DFT-r2SCAN run on Fe₉C₂ in P321 finished: atomic volume = 11 Å3/atom
r²SCAN+rVV10 run on AlSn2Se5F in C2/m finished: atomic volume = 24 Å3/atom
r²SCAN+U run on Ti₂NbO₅ in C2/m finished: atomic volume = 12 Å3/atom
DFT-HSE06 run on Bi₂Pa₂NpHfO₁₂ in C2/m finished: atomic volume = 13 Å3/atom
HSE06+D3 run on AlNbMoO₇ in P2₁3 finished: atomic volume = 17 Å3/atom
DFT-r2SCAN run on SmAgUO5 in Pca21 finished: atomic volume = 15 Å3/atom
r²SCAN+rVV10 run on ordered Sr₀.₅Ca₀.₅AuAs in P6̄2m finished: atomic volume = 22 Å3/atom
DFT-r2SCAN run on TbH3 in Pmma finished: atomic volume = 9 Å3/atom
DFT-r2SCAN run on BaIn₂Ge₆As₂ in R3̄m finished: atomic volume = 26 Å3/atom
DFT-r2SCAN run on rutile-type FeO₂ finished: atomic volume = 10 Å3/atom [experiment: FeO2 (P1): volume 14.21 Å³/atom (diffraction)]
DFT-r2SCAN run on Ga2MoO6 in P2/c finished: atomic volume = 11 Å3/atom
r²SCAN+U run on TiNb₂O₅ in P6₃/mmc finished: atomic volume = 12 Å3/atom
r²SCAN+rVV10 run on Cr₂NbN₂ in P3̄ finished: atomic volume = 11 Å3/atom
DFT-r2SCAN run on Hf₂SiN₄ in Fddd finished: atomic volume = 12 Å3/atom
DFT-r2SCAN run on TlFeO₂ in P6₃mc finished: atomic volume = 19 Å3/atom
DFT-r2SCAN run on HfFeZn₂ in Pnma finished: atomic volume = 15 Å3/atom
r²SCAN+rVV10 run on BiSb in C2/m finished: atomic volume = 34 Å3/atom
DFT-r2SCAN run on FeVO₃ in Pna2₁ finished: atomic volume = 10 Å3/atom
DFT-r2SCAN run on CaHfGe₂ in Pnma finished: atomic volume = 23 Å3/atom
DFT-r2SCAN run on BaCu4O5 in Pmma finished: atomic volume = 15 Å3/atom
r²SCAN+rVV10 run on Cu₂HgSn₂O₄ in P2/m finished: atomic volume = 18 Å3/atom
r²SCAN+rVV10 run on BiGaO3 in Cmc21 finished: atomic volume = 13 Å3/atom
DFT-PBEsol run on YNb₃C₃ in P1 finished: atomic volume = 13 Å3/atom
DFT-r2SCAN run on Ba₃Cu₂O₅ in Pmmn finished: atomic volume = 17 Å3/atom
DFT-r2SCAN run on Ta2O2N in P-6c2 finished: atomic volume = 12 Å3/atom
DFT-r2SCAN run on Ti₄Fe₂AlC₅ in P6₃/mmc finished: atomic volume = 10 Å3/atom
DFT-r2SCAN run on NiPd3Te in I4/mmm finished: atomic volume = 16 Å3/atom
DFT-r2SCAN run on NbOF in P2₁/c, nonmagnetic calculation finished: atomic volume = 13 Å3/atom
r²SCAN+rVV10 run on CsTlFe₂O₄ in P1 finished: atomic volume = 19 Å3/atom
DFT-r2SCAN run on InZr₂SiN₅ in P4/nmm finished: atomic volume = 13 Å3/atom
BEEF-vdW run on La₂Sn₂Te in I4/mmm finished: atomic volume = 32 Å3/atom
r²SCAN+rVV10 run on MgRu₂Se₅ in Pmn2₁ finished: atomic volume = 19 Å3/atom